compound  space group  system  experiment  theory  result
orthorhombic LaScNi2  Amm2  -  -  r2SCAN  lattice constant a 4.317 Å; lattice constant b 3.589 Å; lattice constant c 9.989 Å; density 6.463 g/cm³; mean distance to the nearest neighbour 2.644 Å
cubic HfCu3S4  P-43m  -  -  r2SCAN  lattice constant a 5.533 Å; density 4.877 g/cm³; mean distance to the nearest neighbour 2.380 Å; mean distance from S to its 4 nearest neighbours 2.386 Å
tetragonal YRu2GeSi  I4mm  -  -  r2SCAN  lattice constant a 4.197 Å; lattice constant c 9.685 Å; density 7.625 g/cm³; mean distance to the nearest neighbour 2.530 Å
monoclinic TiTa2C3  C2/m  -  -  r2SCAN  lattice constant a 5.414 Å; lattice constant b 9.379 Å; lattice constant c 3.128 Å; density 11.42 g/cm³; mean distance to the nearest neighbour 2.198 Å; mean distance from Ti to its 6 nearest neighbours 2.202 Å
orthorhombic SnGe2Si  Pmm2  -  -  r2SCAN  lattice constant a 4.115 Å; lattice constant b 4.134 Å; lattice constant c 5.867 Å; density 4.859 g/cm³; mean distance to the nearest neighbour 2.493 Å; mean distance from Si to its 2 nearest neighbours 2.452 Å
thortveitite-type Sc2Ge2O7  -  under biaxial strain of +1.5% in the (100) plane  -  r2SCAN  lattice constant a 6.482 Å; lattice constant b 8.831 Å; lattice constant c 4.995 Å; density 4.142 g/cm³; mean distance to the nearest neighbour 1.810 Å; shortest distance from Sc to its first shell of neighbours 2.074 Å
rhombohedral Y2Sc3In2N7  R3m  under biaxial strain of -4.5% in the (0001) plane  -  HSE06  lattice constant a 3.154 Å; lattice constant c 57.02 Å; density 6.496 g/cm³; mean distance to the nearest neighbour 2.254 Å; shortest distance from Sc to its first shell of neighbours 2.212 Å; longest distance from Sc to its first shell of neighbours 2.240 Å
Fe3CoSn8  P422  -  -  r2SCAN  lattice constant a 6.524 Å; lattice constant c 5.426 Å; density 8.455 g/cm³; mean distance to the nearest neighbour 2.745 Å
triclinic MgCdHgSeTe2  P1  -  -  HSE06  lattice constant a 14.94 Å; lattice constant b 4.522 Å; lattice constant c 6.344 Å; density 5.742 g/cm³; mean distance to the nearest neighbour 2.702 Å; mean distance from Cd to its 4 nearest neighbours 2.789 Å
Sr6AlFeO2  Fm-3m  -1.5% uniaxial strain along [111]  -  PBEsol  lattice constant a 10.13 Å; density 4.098 g/cm³; mean distance to the nearest neighbour 2.737 Å; shortest distance from Sr to its first shell of neighbours 2.530 Å; longest distance from Sr to its first shell of neighbours 2.533 Å; mean transverse strain 0.299 %
β′-MoO3  P21/c  -2% biaxial strain in the (001) plane  MoO3 (P21/c): a = 7.425 Å (neutron powder diffraction, on the paper's own axes); unstrained MoO3 (orthorhombic, Pnma): density = 4.71 g/cm³  PBEsol  lattice constant a 7.112 Å; lattice constant b 7.495 Å; lattice constant c 10.57 Å; density 4.547 g/cm³; mean distance to the nearest neighbour 1.769 Å; shortest distance from Mo to its first shell of neighbours 1.724 Å
monoclinic In4As2NP  Cm  +3% strain applied along the [001] axis  -  r2SCAN  lattice constant a 15.09 Å; lattice constant b 4.042 Å; lattice constant c 7.278 Å; density 5.560 g/cm³; mean distance to the nearest neighbour 2.402 Å; shortest distance from As to its first shell of neighbours 2.566 Å
FrRb2TaO4  I-42m  -  -  r2SCAN  lattice constant a 6.828 Å; lattice constant c 8.202 Å; density 5.549 g/cm³; mean distance to the nearest neighbour 2.277 Å; shortest distance from Rb to its first shell of neighbours 2.757 Å; longest distance from Rb to its first shell of neighbours 2.757 Å
triclinic ScBiS2  P1  -  -  PBEsol  lattice constant a 3.855 Å; lattice constant b 6.310 Å; lattice constant c 8.087 Å; density 5.417 g/cm³; mean distance to the nearest neighbour 2.572 Å
cubic TaC  -  -  a = 4.456 Å, density = 14.5 g/cm³ (NaCl type, X-ray density)  r2SCAN  lattice constant a 4.462 Å; density 14.42 g/cm³; mean distance to the nearest neighbour 2.231 Å
rhombohedral VMo4  R-3m  -  -  r2SCAN  lattice constant a 4.405 Å; lattice constant c 13.50 Å; density 9.544 g/cm³; mean distance to the nearest neighbour 2.684 Å